| crystal | space group | expt. | method | remark | result |
|---|---|---|---|---|---|
| CuGa3As2Te2 | P-4m2 | - | r2SCAN+rVV10 | - | band gap pressure coefficient 84.0 meV/GPa; theoretical V(dE_g/dV) -5.52 eV; theoretical dE_g^dir/d ln V -5.58 eV; incompressibility K 65.8 GPa |
| C18H32Cl2N2O4 | P-1 | - | r2SCAN+rVV10 | - | band gap pressure coefficient -30.8 meV/GPa; theoretical V(dE_g/dV) 0.40 eV; theoretical dE_g^dir/d ln V 0.40 eV; incompressibility K 12.9 GPa |
| AgMn(PO4)2 | P-1 | - | r2SCAN+U | - | band gap pressure coefficient -19.3 meV/GPa; theoretical V(dE_g/dV) 0.43 eV; theoretical dE_g^dir/d ln V 0.50 eV; logarithmic derivative of the magnetic moment with respect to volume 0.00; incompressibility K 22.5 GPa |
| Ba2ZnAsP | Pmmn | - | r2SCAN+rVV10 | - | band gap pressure coefficient -12.4 meV/GPa; theoretical V(dE_g/dV) 0.54 eV; theoretical dE_g^dir/d ln V -0.02 eV; incompressibility K 43.6 GPa |
| Ce2W3O12 | C2/c | - | r2SCAN+U | - | band gap pressure coefficient -71.5 meV/GPa; theoretical V(dE_g/dV) 4.67 eV; theoretical dE_g^dir/d ln V 4.64 eV; logarithmic derivative of the magnetic moment with respect to volume 0.00; incompressibility K 65.2 GPa |
| Ba2Cu(OH)6 | P21/c | - | DFT (r2SCAN) | - | band gap pressure coefficient 1.6 meV/GPa; theoretical V(dE_g/dV) -0.08 eV; theoretical dE_g^dir/d ln V -0.10 eV; logarithmic derivative of the magnetic moment with respect to volume 0.07; incompressibility K 50.6 GPa |
| AlNbO4 | Pnc2 | - | DFT (r2SCAN) | - | band gap pressure coefficient 3.3 meV/GPa; theoretical V(dE_g/dV) -0.68 eV; theoretical dE_g^dir/d ln V -0.47 eV; incompressibility K 206 GPa |
| RbAgCeF6 | P312 | - | DFT (r2SCAN) | - | band gap pressure coefficient -57.7 meV/GPa; theoretical V(dE_g/dV) 1.03 eV; theoretical dE_g^dir/d ln V 1.00 eV; incompressibility K 17.8 GPa |
| Ba2CaZn3F12 | R-3m | - | DFT (r2SCAN) | - | band gap pressure coefficient 56.1 meV/GPa; theoretical V(dE_g/dV) -4.02 eV; theoretical dE_g^dir/d ln V -4.02 eV; incompressibility K 71.7 GPa |
| Li5ReO6 | C2/m | - | DFT (r2SCAN) | - | band gap pressure coefficient 4.4 meV/GPa; theoretical V(dE_g/dV) -0.41 eV; theoretical dE_g^dir/d ln V -0.52 eV; incompressibility K 93.3 GPa |
| RbScS2 | R-3m | - | DFT (r2SCAN) | - | band gap pressure coefficient -33.5 meV/GPa; theoretical V(dE_g/dV) 1.75 eV; theoretical dE_g^dir/d ln V -0.57 eV; incompressibility K 52.2 GPa |
| Er(IO3)3·2H2O | P-1 | - | r2SCAN+rVV10 | 4f levels left out | band gap pressure coefficient -58.9 meV/GPa; theoretical V(dE_g/dV) 2.35 eV; theoretical dE_g^dir/d ln V 2.11 eV; incompressibility K 39.8 GPa |
| CaMg30NiO32 | P4/mmm | - | r2SCAN+U | - | band gap pressure coefficient 4.2 meV/GPa; theoretical V(dE_g/dV) -0.70 eV; incompressibility K 165 GPa |
| CoAl2Se4 | R-3m | - | r2SCAN+rVV10 | - | band gap pressure coefficient -43.9 meV/GPa; theoretical V(dE_g/dV) 1.56 eV; theoretical dE_g^dir/d ln V 1.52 eV; logarithmic derivative of the magnetic moment with respect to volume 0.12; incompressibility K 35.4 GPa |
| anti-bixbyite Be3N2 | - | - | DFT (r2SCAN) | - | band gap pressure coefficient 5.0 meV/GPa; theoretical V(dE_g/dV) -1.13 eV; theoretical dE_g^dir/d ln V -1.13 eV; incompressibility K 227 GPa |
| antifluorite Rb2S | - | - | r2SCAN+rVV10 | - | band gap pressure coefficient 107 meV/GPa; theoretical V(dE_g/dV) -2.00 eV; theoretical dE_g^dir/d ln V -3.33 eV; incompressibility K 18.7 GPa |
| Ba3AlP3 | Pnma | - | r2SCAN+rVV10 | - | band gap pressure coefficient -65.0 meV/GPa; theoretical V(dE_g/dV) 2.45 eV; theoretical dE_g^dir/d ln V 2.18 eV; incompressibility K 37.7 GPa |
| YPtF7 | P21/c | - | DFT (r2SCAN) | - | band gap pressure coefficient 30.8 meV/GPa; theoretical V(dE_g/dV) -1.68 eV; theoretical dE_g^dir/d ln V -1.96 eV; incompressibility K 54.7 GPa |
| FeNF2 | C2/m | - | r2SCAN+U+rVV10 | - | band gap pressure coefficient -40.6 meV/GPa; theoretical V(dE_g/dV) 0.46 eV; theoretical dE_g^dir/d ln V 0.29 eV; logarithmic derivative of the magnetic moment with respect to volume 0.00; incompressibility K 11.3 GPa |
| K3AgSn3Se8 | P4/nbm | - | r2SCAN+rVV10 | - | band gap pressure coefficient -21.3 meV/GPa; theoretical V(dE_g/dV) 0.46 eV; theoretical dE_g^dir/d ln V 0.38 eV; incompressibility K 21.7 GPa |
| C30H22Cl4CuN8O4 | P-1 | - | r2SCAN+rVV10 | - | band gap pressure coefficient -76.5 meV/GPa; theoretical V(dE_g/dV) 0.95 eV; theoretical dE_g^dir/d ln V 1.56 eV; incompressibility K 12.5 GPa |
| AlSiAs3 | Pnma | - | DFT (r2SCAN) | - | band gap pressure coefficient -24.5 meV/GPa; theoretical V(dE_g/dV) 1.79 eV; theoretical dE_g^dir/d ln V -3.39 eV; incompressibility K 73.2 GPa |
| Ca2ZrO4 | Pbam | - | DFT (r2SCAN) | - | band gap pressure coefficient 5.3 meV/GPa; theoretical V(dE_g/dV) -0.70 eV; theoretical dE_g^dir/d ln V -0.70 eV; incompressibility K 132 GPa |
| SbSe2 | C2/m | - | r2SCAN+rVV10 | - | band gap pressure coefficient -77.0 meV/GPa; theoretical V(dE_g/dV) 1.74 eV; theoretical dE_g^dir/d ln V 2.23 eV; incompressibility K 22.7 GPa |
| tetragonal PbTiO3 | P4mm | bulk modulus 81.56 GPa | DFT (r2SCAN) | - | band gap pressure coefficient -50.9 meV/GPa; theoretical V(dE_g/dV) 2.10 eV; incompressibility K 41.3 GPa |
| KEuW2O8 | C2/c | - | DFT (r2SCAN) | - | band gap pressure coefficient 21.1 meV/GPa; theoretical V(dE_g/dV) -1.85 eV; theoretical dE_g^dir/d ln V -2.27 eV; logarithmic derivative of the magnetic moment with respect to volume 0.15; incompressibility K 87.5 GPa |
| MgF2 | Imma | MgF2 (rutile, P42/mnm): bulk modulus 100.99 GPa (single crystal, 298 K, adiabatic, Hill average from single-crystal constants, ultrasonic pulse) | DFT (r2SCAN) | - | band gap pressure coefficient 32.3 meV/GPa; theoretical V(dE_g/dV) -1.63 eV; theoretical dE_g^dir/d ln V -1.94 eV; incompressibility K 50.6 GPa |
| Ca2Fe2P2N | C2/m | - | DFT (r2SCAN) | - | band gap pressure coefficient -36.3 meV/GPa; theoretical V(dE_g/dV) 2.73 eV; theoretical dE_g^dir/d ln V 2.69 eV; logarithmic derivative of the magnetic moment with respect to volume 0.77; incompressibility K 75.2 GPa |
| β-Cd(OH)2 | - | bulk modulus 37.6 GPa (powder, 300 K, X-ray diffraction in a diamond anvil cell) | r2SCAN+rVV10 | - | band gap pressure coefficient 10.3 meV/GPa; theoretical V(dE_g/dV) -0.52 eV; theoretical dE_g^dir/d ln V -2.42 eV; incompressibility K 50.6 GPa |
| MnPdS4 | Imma | - | DFT (r2SCAN) | - | band gap pressure coefficient -51.3 meV/GPa; theoretical V(dE_g/dV) 2.58 eV; theoretical dE_g^dir/d ln V 4.16 eV; logarithmic derivative of the magnetic moment with respect to volume 0.75; incompressibility K 50.3 GPa |
| Mn5O8 | C2/m | - | r2SCAN+U | - | band gap pressure coefficient -56.5 meV/GPa; theoretical V(dE_g/dV) 4.30 eV; theoretical dE_g^dir/d ln V 0.64 eV; logarithmic derivative of the magnetic moment with respect to volume 0.24; incompressibility K 76.0 GPa |
| ReO3-type MoO3 | Pm-3m | - | DFT (r2SCAN) | - | band gap pressure coefficient 4.1 meV/GPa; theoretical V(dE_g/dV) -0.94 eV; theoretical dE_g^dir/d ln V -1.56 eV; incompressibility K 231 GPa |